DFT results

Compound, Space group, System, experiment, Method, Remark, Result
lanthanum iron palladium germanide (La2FePdGe4), "Amm2, no. 38", NM calculation, -, vdW-DF-C09, -, DOS within ~0.4 eV of E_F 0.788 states/eV per atom
CaCdPH, "P63mc, no. 186", "(0001) biaxial strain, ε = -1%", -, DFT-HSE06, -, calculated min. direct gap 2.507 eV; reciprocal of the direction-averaged inverse hole effective mass 0.561 m₀; elastic strain energy 1.500 meV atom⁻¹; average in-plane stress (σ_xx + σ_yy)/2 (tensile > 0) -1.208 GPa
C10H14MgN4O8, "P-1, no. 2", "(001) biaxial strain, ε = +0.75%", -, SevenNet-l3i5+D3(BJ) (machine-learned potential), -, elastic strain energy 0.085 meV atom⁻¹; average in-plane stress (σ_xx + σ_yy)/2 (tensile > 0) 0.202 GPa
epsilon-indium monoselenide, -, +3.6% axial strain in the [11-20] direction, -, rev-vdW-DF2, -, volume per atom 30.3 A^3/atom
C2H4O2SSe, "Pc, no. 7", pressure: 6 GPa, -, rVV10, -, reciprocal of the direction-averaged inverse hole effective mass 1.145 m₀
Al3Se2, R-3m, -, -, MS2, -, E_f -0.30 eV atom⁻¹
CrFe5Cu2, I4/mmm, -, -, MACE-MPA-0 (machine-learned potential), -, E_f 0.14 eV atom⁻¹
Au2CuTiTe4, I-42m, -, -, PET-MAD-S 1.6 (machine-learned potential), -, volume per atom 29.0 A^3/atom
Sr2RhFeSi2, P-4m2, -, -, DFT-HSE06, -, calculated band gap 0.00 eV
As2SO2, "P1, no. 1", ordered P1 structure with 67% unlike-atom pairs, -, SevenNet-l3i5+D3(BJ) (machine-learned potential), -, energy relative to the C2 ordering -5.776 meV atom⁻¹
yuanjiangite (AuSn), -, "(0001) biaxial strain, ε = +1%", "unstrained AuSn (NiAs (B8) type, P63/mmc): a = 4.323, c = 5.523 Å (powder, X-ray diffraction); unstrained AuSn (δ, NiAs type, P63/mmc): density 11.74 g/cm³", DFT-r2SCAN, -, a-axis lattice constant 4.404 Å; unit-cell parameter c 5.553 Å; crystallographic density D_x 11.24 g/cm3; avg. NN distance r_NN 2.837 Å; smallest first-neighbour distance of gold 2.776 Å; largest Au–ligand distance in the first coordination shell 2.897 Å
Y-Sn compound YSn2, "Cmcm, no. 63", "(001) biaxial strain, ε = +2.4%", "YSn2 (Cmcm): a = 4.398, b = 16.32, c = 4.304 Å (on the paper's own axes)", DFT-r2SCAN, -, a-axis lattice constant 4.510 Å; lattice constant b 17.00 Å; unit-cell parameter c 4.252 Å; crystallographic density D_x 6.646 g/cm3; avg. NN distance r_NN 3.075 Å; smallest first-neighbour distance of yttrium 3.178 Å
CaB2S4, "Cccm, no. 66", -, -, DFT-PBEsol, without LO-TO splitting, highest Γ-point phonon frequency 799 1/cm
CaHfSiGeO7, P1, -, -, DFT (LDA), doubtful: it includes the strain energy of another functional's geometry, E_f -3.10 eV atom⁻¹
indium silver cobalt antimonide (In3Ag2Co2Sb3), "P3m1, no. 156", -3.6% axial strain in the [1-100] direction, -, DFT-HSE06, -, DOS within ~0.2 eV of E_F 0.365 states/eV per atom; uniaxial stress (tension positive) -2.141 GPa
Nb8Ti, I4/mmm, -3.6% biaxial strain in the (100) plane, -, DFT-HSE06, -, DOS within ~0.2 eV of E_F 1.163 states/eV per atom; elastic strain energy 38.06 meV atom⁻¹; average in-plane stress (σ_xx + σ_yy)/2 (tensile > 0) -9.497 GPa
vanadium nickel aluminum boride (V2NiAl2B2), "Cmmm, no. 65", -, -, MACE-MPA-0 (machine-learned potential), -, volume per atom 10.8 A^3/atom
Sc3AsS3, Cm, -, -, DFT-HSE06, -, calculated min. direct gap 2.922 eV; median of the energy distribution of optical transitions 5.925 eV
Pt-Fe compound PtFe15, "Pm-3m, no. 221", +0.5% axial strain in the [001] direction, -, MEAM (force field), -, elastic strain energy 0.147 meV atom⁻¹; uniaxial stress (tension positive) 0.783 GPa
cesium barium fluoride (Cs2BaF4), "I4/mmm, no. 139", -, -, vdW-DF, -, volume per atom 28.5 A^3/atom
Al4N2AsSb, "P-4m2, no. 115", -, -, DFT (LDA), -, DOS within ~0.2 eV of E_F 0.240 states/eV per atom
ordered Ba0.8Ca0.2O, "I4/m, no. 87", -, -, DFT-PBEsol, doubtful, m_e* 0.54 m₀
Cs2HgSe2, C2/m, -1.2% biaxial strain in the (001) plane, -, DFT-r2SCAN, -, elastic strain energy 1.305 meV atom⁻¹
SnCu2SeS2, "C2/m, no. 12", -, -, DFT-PBEsol, without LO-TO splitting, highest Γ-point phonon frequency 323 1/cm